Simulation summary

## AlISbZn (#164)
HSE06 results
theoretical min. direct gap: 1.28 eV

## SnSe, doped with 10^16.3 cm⁻³ Na, grown at 300 °C with anion share 1
VASP (PBEsol) results
remark: an upper limit
log₁₀ of the concentration of compensating charges in cm⁻³: 12

## cubic GaN crystal with 10^15.5 magnesium atoms per cubic centimeter, grown at 1200 °C and anion share 1 in a hydrogen ambient of 10^−1 bar and subsequently heat-treated at 900 °C
VASP (PBEsol with hybrid band edges) results
remark: hydrogen from H2 or its compound with the anion, whichever gives it the lower chemical potential
acceptor level above the valence band maximum: 0.127 eV

## antifluorite ORb2
r²SCAN+rVV10 results
average volume per atom: 25.0 Å^3/atom
measured: volume 25.52 Å³/atom (diffraction)

## Ca2HO2Zr (#129)
r²SCAN+rVV10 results
enthalpy of formation: -2.19 eV per atom

## Pt2AuGa (P2/m)
r2SCAN results
enthalpy of formation: -0.36 eV per atom

## F3ITh (#62)
HSE06 results
theoretical min. direct gap: 3.93 eV

## YBO3 (R-3c)
r2SCAN results
magnetization M: 0.00 μ_B/atom

## CdCl4Li2 (#55)
r²SCAN+rVV10 results
mass per unit volume: 3.14 g/cc
atomisation energy per atom: 3.21 eV per atom

## Li2CdGeSe4 (I-4), neutral Ge vacancy, Ge-rich
r²SCAN+rVV10 results
formation energy: 3.65 eV

## Al3RuSi2 (#108)
r2SCAN results
average volume per atom: 15.5 Å^3/atom

## Rb2SnF6:Mn4+ (P = 8 GPa)
embedded-cluster CASCI(3,5) on r²SCAN orbitals results
²E_g energy level: 1.825 eV
E_Stokes(⁴T_2): 0.387 eV
emitted photon energy: 1.825 eV

## As2O8Pb3 (#5)
r2SCAN results
enthalpy of formation: -1.45 eV per atom
measured: As2O8Pb3 (phase not stated): formation enthalpy -1780.2 kJ/mol (single crystal, 298.15 K)

## VV⁰ in 3C-SiC with back Sn at (+1.5, −2, −0.5)% strain
PBE spin-spin tensor results
zero-field splitting parameter D: 1503 MHz
transverse zero-field splitting E: 122 MHz

## BaCu4Se3 (#166)
r2SCAN results
enthalpy of formation: -0.61 eV per atom

## Al2GaO6Sc (#148)
r2SCAN results
enthalpy of formation: -3.09 eV per atom

## zircon-type ScPO4 (I41/amd)
r2SCAN results
energy gain upon hole self-trapping: 0.40 eV
self-trapped hole (STH) level above Ev: 1.36 eV

## AuKO2 (#47)
r²SCAN+rVV10 results
mass per unit volume: 7.23 g/cc
energy relative to competing phases: -124 meV/atom
atomisation energy per atom: 3.55 eV per atom
measured: density 7.06 g/cm³ (X-ray powder diffraction)

## ThRh2Ge2 (I4/mmm), (103) surface
r2SCAN results
r2SCAN energy change on adsorption of H2 without dissociation: -0.16 eV

## AlN: AlN with 3 N, 1 Sc and 1 Si added, and 2 Al removed, in charge state +1, structure 11ab15
Our DFT code (PBEsol) results
total energy change from the initial state: 0.59 eV

## Na3VO4 (Pmn21)
r2SCAN results
depth of the electron polaron state below the conduction band minimum: 1.98 eV
energy gain on self-trapping of an excess electron: 0.92 eV
V-site electron polaron level below the conduction band edge: 1.98 eV

## MgTe:As ([As] = 10^19.9 cm⁻³, growth temperature 1000 °C, anion share 0.3)
VASP (PBEsol) results
log₁₀(p/cm⁻³): 18.41
log10 concentration at the solubility limit (at./cm³): 18.63
supersaturation of the dopant: 0.548 eV

## Cu3Ag on Rh(111)
Our DFT code (PBE) results
d-band centre position Ed: -2.17 eV
energy change of the most favourable swap with the second atomic layer: 0.51 eV
oxygen reduction overvoltage: 1.58 V
HER overpotential η_HER: 0.10 V

## AlBe4LiN4 (#12), N vacancy
the study of a defect in DD-RSH-CAM (on r²SCAN's structures) results
anion vacancy donor level below the conduction band minimum (DD-RSH-CAM): 1.52 eV
defect acceptor level above the VBM (DD-RSH-CAM): 5.17 eV
depth of the deepest CTL from the closest band edge (DD-RSH-CAM functional): 1.60 eV